DFT results

1. BaAu<sub>2</sub>SnS<sub>4</sub> (space group I222): DFT-r2SCAN V/N 26.8 A^3/atom
2. RaAg<sub>2</sub>SiSe<sub>4</sub> (space group I222): DD-RSH-CAM with spin-orbit coupling calculated E<sub>g</sub> 1.84 eV
3. Ti<sub>6</sub>PdZn (space group F4<sub>1</sub>32): r²SCAN+rVV10 V/N 15.9 A^3/atom
4. bismuth sulfide (space group R-3m): vdW-DF-cx formation energy per atom -0.40 eV per atom; vs observed: Bi2S3 (bismuthinite, Pnma): formation enthalpy = -143.1 kJ/mol
5. BeSi<sub>4</sub>O<sub>9</sub> (space group P-1), carriers: electrons: HSE06 with spin-orbit coupling where it matters, over all directions electron effective mass 0.54 m_e
6. Ta36InSi17C18 (space group P-6m2): DFT-r2SCAN modulus of elasticity in shear 118 GPa, Young modulus 303 GPa
7. KYMgGe2Se6 (space group P312): r²SCAN+rVV10 density 3.83 g/cm^3, energy relative to competing phases 18 meV atom⁻¹, cohesive energy (E<sub>coh</sub>) 3.99 eV per atom
8. MnV<sub>2</sub>F<sub>12</sub> (space group R-3): r²SCAN+U+rVV10 (remark: the magnetic order is undecided) maximum local magnetic moment 4.17 μB, magnetization 0.32 T, energy by which FM order is favored over the best competing order 0.0 meV per magnetic atom
9. NaZr<sub>8</sub>TaC<sub>8</sub>Sb<sub>2</sub> (space group P3m1), He at an interstitial site: DFT-r2SCAN He–host binding energy for a single guest atom -0.74 eV, lattice volume expansion due to a single helium interstitial 2.9 Å³, change in total magnetization of the cell upon insertion of one He atom 0.00 μB
10. Cs<sub>3</sub>Cu<sub>2</sub>AlMo<sub>4</sub>O<sub>16</sub> (space group I-42d): r²SCAN+U density 4.33 g/cm^3, energy relative to competing phases 20 meV atom⁻¹
11. Li5Zn2N3 (space group R3m): DFT-r2SCAN modulus of elasticity in shear 59 GPa, Young modulus 144 GPa
12. BaLu2O4 (space group Pnma): DFT-HSE06 formation energy per atom -3.38 eV per atom
13. RhIrGe2 (space group Pmn21), (100) surface: DFT-r2SCAN γ<sub>surf</sub> 1.67 J/m^2
14. GeSe (space group R3m): HSE06+D3 calculated E<sub>g</sub> 0.57 eV; vs observed: GeSe (Pnma): band gap = 1.08 eV (powder, optical reflectance)
15. K<sub>4</sub>MgAu<sub>7</sub> (space group P-3m1), (0001)-oriented surface: the study of a molecule's splitting in DFT (RPBE, on a path from the gas that only a learned potential relaxed) (remark: on (0001)) activation barrier E<sub>a</sub> for dissociating gaseous O<sub>2</sub> on the surface, calculated with the RPBE functional 0.00 eV
16. CsAlF4 (space group P4/mbm): r²SCAN+rVV10 modulus of elasticity in shear 39 GPa, Young modulus 94 GPa
17. In12Ga11Ge2P23 (space group Pmm2): r²SCANh calculated E<sub>g</sub>^SOC 0.84 eV, density 4.53 g/cm^3, energy relative to competing phases 58 meV atom⁻¹
18. tungsten disilicide (space group Fddd): DFT-r2SCAN V/N 13.4 A^3/atom; vs observed: WSi2 (I4/mmm): volume = 13.48 Å³/atom (diffraction)
19. AlSiAs (space group P3m1): DFT-HSE06 calculated E<sub>g</sub> 0.09 eV
20. CsAgHg<sub>2</sub>Si<sub>2</sub>Te<sub>6</sub> (space group P-1): DFT-PBEsol modulus of elasticity in shear 6 GPa, Young modulus 15 GPa
21. LiMgZnAlS<sub>4</sub> (space group Pc): DFT-r2SCAN density 2.56 g/cm^3, energy relative to competing phases 9 meV atom⁻¹, cohesive energy (E<sub>coh</sub>) 3.91 eV per atom
22. Os<sub>12</sub>P<sub>24</sub>H (space group Pm), ISPIN = 1: DFT-r2SCAN calculated E<sub>g</sub> 0.00 eV
23. Cs<sub>4</sub>Hg<sub>2</sub>Br<sub>3</sub> (space group P4/mmm): r²SCAN+rVV10 density 5.55 g/cm^3, energy relative to competing phases 41 meV atom⁻¹, cohesive energy (E<sub>coh</sub>) 2.43 eV per atom, N(E<sub>F</sub>) 0.16 per eV per atom
24. UN (space group R-3m): DFT-r2SCAN maximum local magnetic moment 1.55 μB, magnetization 0.00 T, magnitude of the spin polarisation of the Fermi-level density of states 0.00 %, energy by which FM order is favored over the best competing order -16 meV per magnetic atom; vs observed: UN (Fm-3m): ordered moment = 0.75 μB (for U)
25. Rh<sub>6</sub>InAl<sub>4</sub>Sn (space group Immm): DFT-r2SCAN net magnetic moment μ 0.00 μB/atom
26. Zn<sub>2</sub>Mo<sub>3</sub>O<sub>8</sub> (space group R-3m): DFT-HSE06 calculated E<sub>g</sub> 2.48 eV; vs observed: Zn2Mo3O8 (polar hexagonal A2Mo3O8 (kamiokite type), P63mc): band gap = 1.75 eV (single crystal, optical transmittance)
27. cubic perovskite BaNbO<sub>3</sub>, (100)-oriented surface: r²SCAN+rVV10 work function 1.96 eV
28. LaNd2Ir6 (space group Imma): DFT-r2SCAN modulus of elasticity in shear 78 GPa, Young modulus 206 GPa
29. NiRh3O8 (space group Pmmm), metal: Li: DFT-r2SCAN onset voltage of reduction relative to lithium 3.92 V, theoretical Li capacity of the first reduction plateau 32 mAh/g
30. KH<sub>4</sub>B<sub>5</sub>C<sub>2</sub>O<sub>8</sub> (space group Pma2): DFT-HSE06 calculated E<sub>g</sub> 3.98 eV
31. copper metavanadate (space group Cmmm), (10-1)-oriented surface: DFT-r2SCAN γ<sub>surf</sub> 0.31 J/m^2
32. Sc<sub>3</sub>Hf<sub>5</sub>N<sub>8</sub> (space group R-3m): DFT-r2SCAN calculated E<sub>g</sub> 0.00 eV